Crystal; Symmetry; System; Functional; Remark; Result; measured
Mg3Pb5O8; #44; -; PBEsol; -; electron band mass 0.57 mₑ; -
Al2InN3; Cmc21; +1.5% biaxial strain in the (001) plane; HSE06@PBE; -; calculated smallest direct gap 3.097 eV; -
RhO2 (rhodium dioxide); #141; -; PBE; -; "density of electronic states g(E) within roughly 0.2 eV on either side of the Fermi level 0.789 states/eV per atom; E − E_rutile 211.3 meV per atom"; -
CoCu2Al6; #164; -; PET-OMat-S (machine-learned potential); -; "G_Hill 39.82 GPa; modulus of elasticity (Hill average) 105.2 GPa; elastic modulus C11 150.6 GPa; elastic modulus C12 73.72 GPa; elastic modulus C13 69.35 GPa; elastic modulus C33 154.4 GPa"; -
MgSiN2 (magnesium silicon nitride); #156; -; PET-OMat-S (machine-learned potential); without LO-TO splitting; highest optical phonon frequency at Γ 1014 cm^-1; MgSiN2 (wurtzite-derived orthorhombic, Pna21): highest zone-centre phonon 1026 cm⁻¹ (powder, Raman)
TiV3O8; #8; -3.6% equibiaxial strain in (001); WC; -; calculated Eg 0.00 eV; -
ScNbPS2; #160; -1% equibiaxial strain in (0001); PBE+D3(BJ); -; "density of electronic states g(E) within roughly 0.2 eV on either side of the Fermi level 0.426 states/eV per atom; E_strain 2.222 meV per atom; average in-plane stress (σxx + σyy)/2 (tensile > 0) -1.830 GPa"; -
Al2TaBiO8; P2; -; PET-OMAD-S (machine-learned potential); without LO-TO splitting; highest optical phonon frequency at Γ 791 cm^-1; -